We ran rSCAN on N₄ScTi₃ (Cmmm) and found that its density of states within about 0.2 eV of the Fermi level is 0.360 states/eV per atom. When AlNi (R3̄m) ((0001) plane strained biaxially by +0.8%) is calculated with GGA-PBE, the density of states within about 0.2 eV of the Fermi level is 0.406 states/eV per atom, the mean Fermi velocity is 6.321 10⁵ m/s, the energy relative to the unstrained cell is 1.319 meV/atom and the mean in-plane stress, positive in tension is 2.109 GPa. When GaMnPt₂ (Fm3̄m) is calculated with MS2, the density of states within about 0.2 eV of the Fermi level is 0.469 states/eV per atom, the mean Fermi velocity is 6.937 10⁵ m/s, the spin polarisation near the Fermi level is -14.12 % and the largest spin moment on one atom is 3.760 μB. We ran PW91 on HfN (P63/mmc) and found that its density of states within about 0.2 eV of the Fermi level is 0.259 states/eV per atom. We ran rev-vdW-DF2 on C₄HfNb₂V (R3m) ((0001) plane strained biaxially by -0.5%) and found that its density of states within about 0.2 eV of the Fermi level is 0.405 states/eV per atom, its energy relative to the unstrained cell is 0.919 meV/atom and its mean in-plane stress, positive in tension is -2.895 GPa. We ran GGA-PBEsol on Cu₃Ni₂ (I4/mmm) (under uniaxial strain of +1% in the [110] direction) (remark: doubtful) and found that its density of states within about 0.2 eV of the Fermi level is 0.800 states/eV per atom. We ran GGA-PBEsol on rocksalt NiO ((001) plane strained biaxially by -2%) (remark: not the ground state) and found that its density of states within about 0.2 eV of the Fermi level is 0.875 states/eV per atom, its mean Fermi velocity is 3.693 10⁵ m/s, its spin polarisation near the Fermi level is -19.98 %, its largest spin moment on one atom is 0.884 μB, its energy relative to the unstrained cell is 6.235 meV/atom and its mean in-plane stress, positive in tension is -5.880 GPa. Experimentally, unstrained NiO (rocksalt (cubic), antiferromagnetic, Fm-3m) has an ordered moment of 1.77 μB (for Ni). We ran DFT-LDA on ordered In₀.₇₅Al₀.₂₅P (Pmmm) and found that its density of states within about 0.2 eV of the Fermi level is 0.333 states/eV per atom. We ran DFT-LDA on GeMgNi₂ (Fm3̄m) (using the Ni₂MgSn cell parameters) and found that its density of states within about 0.2 eV of the Fermi level is 0.627 states/eV per atom, its mean Fermi velocity is 5.021 10⁵ m/s and its largest spin moment on one atom is 0.000 μB. When cubic F₆FeZr is calculated with GGA-PBEsol, the density of states within about 0.2 eV of the Fermi level is 0.798 states/eV per atom, the spin polarisation near the Fermi level is -100 % and the largest spin moment on one atom is 3.692 μB. We ran GGA-PBE on LaNiO3 (Pm-3m) (at 2 GPa) and found that its density of states within about 0.2 eV of the Fermi level is 0.261 states/eV per atom. We ran GGA-PBEsol on FeNiP2Br2 (Pm) (-1.2% biaxial strain in the (001) plane) and found that its density of states within about 0.2 eV of the Fermi level is 0.539 states/eV per atom, its energy relative to the unstrained cell is 2.208 meV/atom and its mean in-plane stress, positive in tension is -1.679 GPa. We ran DFT-LDA on GaInNSb (P3m1) ((0001) plane strained biaxially by -2%) and found that its density of states within about 0.2 eV of the Fermi level is 0.238 states/eV per atom and its mean in-plane stress, positive in tension is -2.887 GPa. We ran GGA-PBE on AlLa₆Mg (P4/mmm) (under uniaxial strain of +3% in the [001] direction) and found that its density of states within about 0.2 eV of the Fermi level is 1.318 states/eV per atom. When Ge (Ia-3) (at 8 GPa) is calculated with rSCAN, the density of states within about 0.2 eV of the Fermi level is 0.131 states/eV per atom and the enthalpy relative to the diamond structure is 84.75 meV/atom. When B₂FePt (Amm2) is calculated with PW91, the density of states within about 0.2 eV of the Fermi level is 0.389 states/eV per atom, the mean Fermi velocity is 3.517 10⁵ m/s, the spin polarisation near the Fermi level is -11.65 % and the largest spin moment on one atom is 1.331 μB. When fcc Cu is calculated with GGA-PBEsol, the density of states within about 0.2 eV of the Fermi level is 0.298 states/eV per atom, the mean Fermi velocity is 10.94 10⁵ m/s, the shear modulus (Hill average) is 58.56 GPa, the Young's modulus (Hill average) is 157.2 GPa, the elastic constant C11 is 205.7 GPa and the elastic constant C12 is 146.1 GPa. In experiments on Cu (Fm-3m), the shear modulus is 46.4 GPa (annealed), the Young's modulus is 130 GPa (fcc), the C11 is 168 GPa (fcc, single crystal, 298 K) and the C12 is 121.4 GPa (cubic, single crystal, 298 K). When AsIn₃Sb₂ (I4/mmm) ((001) plane strained biaxially by -1.5%) is calculated with GGA-PBE (remark: doubtful: the k-mesh, or the interpolation on it, may be too coarse), the density of states within about 0.2 eV of the Fermi level is 0.576 states/eV per atom. When α-P₂W is calculated with GGA-PBE, the density of states within about 0.2 eV of the Fermi level is 0.267 states/eV per atom. We ran GGA-PBEsol on TaCrN2 (P4/mmm) (+4.5% biaxial strain in the (001) plane, other dimensions held) and found that its density of states within about 0.2 eV of the Fermi level is 0.458 states/eV per atom, its mean Fermi velocity is 6.059 10⁵ m/s, its spin polarisation near the Fermi level is 14.89 %, its largest spin moment on one atom is 2.617 μB, its energy relative to the unstrained cell is 74.73 meV/atom and its mean in-plane stress, positive in tension is 23.99 GPa. We ran r²SCAN on MgIn2As2 (R-3m) and found that its density of states within about 0.2 eV of the Fermi level is 0.073 states/eV per atom. We ran LDA+SOC on GeSe (P6₃/mmc) and found that its density of states within about 0.2 eV of the Fermi level is 0.149 states/eV per atom. We ran PBE+D3(BJ) on ZrCl3 (P63/mcm) (+0.75% uniaxial strain along [1-100]) (remark: doubtful) and found that its density of states within about 0.2 eV of the Fermi level is 0.386 states/eV per atom. When CuGd₂O₄ (I4/mmm) (under uniaxial strain of -1.5% in the [001] direction) is calculated with GGA-PBEsol (remark: doubtful), the density of states within about 0.2 eV of the Fermi level is 0.119 states/eV per atom and the spin polarisation near the Fermi level is 13.39 %. When ordered Sn₀.₄Ge₀.₂Si₀.₄ (Imm2) (under uniaxial strain of +2.4% in the [100] direction) is calculated with r²SCAN, the density of states within about 0.2 eV of the Fermi level is 0.036 states/eV per atom, the energy relative to the unstrained cell is 4.805 meV/atom and the uniaxial stress, positive in tension is 2.419 GPa. When WNb3 (P4/mmm) (-0.8% biaxial strain in the (100) plane) is calculated with PW91, the density of states within about 0.2 eV of the Fermi level is 1.134 states/eV per atom, the energy relative to the unstrained cell is 1.081 meV/atom and the mean in-plane stress, positive in tension is -1.217 GPa. We ran rev-vdW-DF2 on MoSnTe₆Ti (Cm) ((001) plane strained biaxially by +0.5%) and found that its density of states within about 0.2 eV of the Fermi level is 0.520 states/eV per atom, its energy relative to the unstrained cell is 0.305 meV/atom and its mean in-plane stress, positive in tension is 0.415 GPa. When N₂TaW (P3m1) is calculated with vdW-DF-C09, the density of states within about 0.2 eV of the Fermi level is 0.610 states/eV per atom. We ran GGA-PBEsol on Ni₂OS (P4/mmm) (remark: doubtful) and found that its density of states within about 0.2 eV of the Fermi level is 0.825 states/eV per atom and its mean Fermi velocity is 4.646 10⁵ m/s. When Mg2Zn (R32) is calculated with revTPSS, the density of states within about 0.2 eV of the Fermi level is 0.321 states/eV per atom. We ran TPSS on AlBNP (Cm) and found that its density of states within about 0.2 eV of the Fermi level is 0.128 states/eV per atom. When InS (F4̄3m) (under 1.5 GPa pressure) is calculated with r2SCAN+rVV10, the density of states within about 0.2 eV of the Fermi level is 0.591 states/eV per atom and the mean Fermi velocity is 4.605 10⁵ m/s.